DFT results

Calculations on GaSi4C4N (R3m) with DFT (r2SCAN) yield a calculated density of 3.86 g/cm³, a decomposition energy ΔEd (compound minus competing phases) of 42 meV atom⁻¹ and an E_coh per atom of 6.05 eV atom⁻¹.
With DFT (r2SCAN), we obtain for a (221) slab of tetragonal Na8Li(CN2)3(N3)3 (P4/mmm) (remark: may be polar) a surface formation energy of 0.50 J m⁻².
With hybrid DFT (HSE06), we obtain for monoclinic GaHfNbO6 (P2_1/c) a net magnetic moment μ of 0.00 μB per atom.
Calculations on hexagonal AlC6As (P6_3mc) with DFT (r2SCAN) yield a calculated band gap of 2.57 eV.
Calculations on MgZn3Te4 (I-42m) with hybrid DFT (HSE06) yield a calculated min. direct gap of 2.45 eV. Experimentally, MgZn3Te4 (alloy, F-43m) has a band gap of 2.4 eV (UV-vis-NIR transmittance).
With isotropic Eliashberg theory in r²SCAN, we obtain for monoclinic ZrTa5C5 (C2/m) an isotropic Eliashberg Tc of 1.1 K.
Calculations on monoclinic Mn5Fe2 (C2/c) with DFT (r2SCAN) yield a net magnetic moment μ of 0.00 μB per atom.
With r²SCANh, we obtain for V2O5 (P21/c) a high-frequency dielectric constant of 4.78, a lowest optical phonon frequency ω_opt(Γ) of 60 1/cm, a maximum zone-center phonon frequency with LO-TO splitting of 1118 1/cm, a largest principal component of the Born dynamical charge on vanadium of 9.00 e and a greatest of the three principal refractive indices of 2.38. Experiment gives V2O5 (Pmmn) an electronic permittivity of 4.